First-principles data

Cs₃BiSbBr₉ in P3m1 | GGA-PBE | calculated smallest direct gap: 2.325 eV
Ga₃AlB₂N₆ in Cm | r2SCAN+D3(BJ) | lattice constant a: 14.38 Å | lattice constant b: 2.881 Å | lattice constant c: 10.05 Å | density: 3.734 g/cm³ | mean distance to the nearest neighbour: 1.648 Å | β of the conventional cell: 133.1 °
TiSiN in I4₁md, +1.6% biaxial strain parallel to (001), zero out-of-plane strain | r²SCAN | magnetic moment: 0.3 μB per atom
barium indium silicide BaIn₄Si₃ in P4/mmm, +0.8% uniaxial deformation along [100] | revPBE | density of states within about 0.2 eV of the Fermi level: 0.461 states/eV per atom | energy relative to the unstrained cell: 0.084 meV/atom | uniaxial stress, positive in tension: 0.091 GPa
Ni-Ti compound NiTi₂ in Fm-3m | PET-OMat-S (machine-learned potential) | formation energy: 0.0 eV per atom; vs measured: NiTi2 (Fd-3m): formation enthalpy = -20 kcal/mol (298 K)
Li₆F₅Br in P2/m, pressurized to 6 GPa | GGA-PBE | lattice constant a: 5.685 Å | lattice constant b: 2.990 Å | lattice constant c: 7.058 Å | density: 3.005 g/cm³ | mean distance to the nearest neighbour: 1.975 Å | shortest distance from Li to its first shell of neighbours: 1.850 Å
face-centered cubic aluminium | PBE+D3 | volume: 16 Å³ per atom; vs measured: volume = 16.60 Å³/atom (diffraction)
Ti2MoN3 in P-3m1 | PET-OMAD-S (machine-learned potential) | elastic constant C44: 157.5 GPa | Poisson's ratio (Hill average): 0.312 | longitudinal speed of sound in a polycrystal: 8.090 km/s | transverse speed of sound in a polycrystal: 4.227 km/s | elastic Debye temperature: 665.6 K
YFeS3 in Pm-3m | GGA-PBEsol | volume: 18 Å³ per atom
rhombohedral bismuth iron oxide in R3c | GGA-PBEsol | magnetic moment: 0.0 μB per atom; vs measured: BiFeO3 (perovskite): saturation moment per atom = 0.01 μB (in a saturating field, 5 K, weak ferromagnetism of canted antiferromagnet, epitaxial film, SQUID magnetometry)
GeSn3S7Te in R3m | GGA-PBE | volume: 25 Å³ per atom
scandium aluminum nitride ScAlN₂ in P4/mmm, pressurized to 3 GPa | GGA-PBE | lattice constant a: 3.049 Å | lattice constant c: 4.331 Å | density: 4.122 g/cm³ | mean distance to the nearest neighbour: 2.156 Å | shortest distance from Sc to its first shell of neighbours: 2.156 Å | longest distance from Sc to its first shell of neighbours: 2.166 Å